DFT results

1. ordered Sn0.9Si0.1 [R3m, rhombohedral], +3% biaxial strain in the (0001) plane: hybrid DFT (HSE06) N(E) within ~0.2 eV of EF 0.050 states/eV per atom, strain energy Es 18.51 meV atom⁻¹, ⟨σ∥⟩ (tension positive) 2.792 GPa
2. SnAlNaSe4 [I-4, tetragonal]: DFT-PBEsol C44 11.98 GPa, Hill-averaged Poisson ratio 0.301, polycrystalline P-wave velocity 2.714 km/s, shear sound speed (polycrystalline) 1.447 km/s, Debye temperature derived from elastic moduli 157.2 K
3. CuAu-ordered copper indium sulfide [P-4m2, tetragonal]: DFT (LDA) ΔHf -0.58 eV per atom; vs expt.: CuInS2 (I-42d): formation enthalpy -221.7 kJ/mol
4. PbAl3Hf8 [P422, tetragonal]: PET-OMat-S (machine-learned potential) bulk modulus B 105 GPa
5. LaCu2Sn3 [P6/mmm]: HSEsol calculated band gap 0.00 eV
6. Ir2RuW [P4/mmm, tetragonal]: PET-OMat-S (machine-learned potential) bulk modulus B 326 GPa
7. Ca2CoPtN [P4/mmm]: optB88-vdW mean atomic volume 17.3 Å³/atom
8. Ge2Si7C [R3m, rhombohedral]: vdW-DF3-opt2 (remark: doubtful: it includes the strain energy of another functional's geometry) ΔHf 0.20 eV per atom
9. HgI [Cmme]: optB88-vdW calculated band gap 0.00 eV; vs expt.: HgI (I4/mmm): band gap 2.37 eV (at 300 K, by optical absorption, on a single crystal)
10. TaAu [P4/nmm]: hybrid DFT (HSE06) ΔHf -0.07 eV per atom
11. epsilon1-copper germanide, +1.5% biaxial strain in the (001) plane: DFT (r2SCAN) mean atomic volume 12.5 Å³/atom
12. Mo4CuAl3 [P3m1], on the lattice of Ti4CuAl3: DFT (r2SCAN) N(E) within ~0.2 eV of EF 0.793 states/eV per atom
13. TeBr3 [Cm], at 1.5 GPa: SCAN+rVV10 calculated band gap 2.28 eV
14. ZrSn2Se5Te [Cm, monoclinic]: r²SCAN+D3(BJ) ΔHf -0.72 eV per atom
15. AuTiCl6 [P-1, triclinic], on the lattice of ZrAuCl6: rVV10 lowest zone-center optical phonon frequency (negative if imaginary) 54.77 cm-1
16. SrCaCo4Ge4 [Cmmm]: HSEsol N(E) within ~0.2 eV of EF 0.217 states/eV per atom
17. SrGeNb2O8 [C2/m], -3% biaxial strain in the (001) plane, other dimensions held: DFT (r2SCAN) (remark: without LO-TO splitting) highest phonon wavenumber at q = 0 (without LO–TO splitting) 917 cm-1
18. Fe3Ru3TiHf2Si3 [Imm2, orthorhombic]: DFT-PBEsol mean atomic volume 13.1 Å³/atom
19. Rh5Cu [P4/mmm], at 8 GPa: PET-OMat-S (machine-learned potential) lowest zone-center optical phonon frequency (negative if imaginary) 95.75 cm-1
20. AgMgCo2Hf8 [I4/mmm, tetragonal]: DFT (r2SCAN) ΔHf -0.14 eV per atom
21. Mg2NaCsSbAs [Imm2, orthorhombic]: optPBE-vdW ΔHf -0.62 eV per atom
22. MoAl2Ba3O9 [P-3m1, trigonal], at 4 GPa: DFT-PBEsol (remark: without LO-TO splitting) highest phonon wavenumber at q = 0 (without LO–TO splitting) 760 cm-1
23. Al2ZnAu3 [P4/mmm, tetragonal], on the lattice of Ni3ZnAl2: hybrid DFT (HSE06) N(E) within ~0.2 eV of EF 0.169 states/eV per atom
24. Zn2PdRu [P4/mmm, tetragonal]: PET-OMAD-S (machine-learned potential) (remark: without LO-TO splitting) highest phonon wavenumber at q = 0 (without LO–TO splitting) 255 cm-1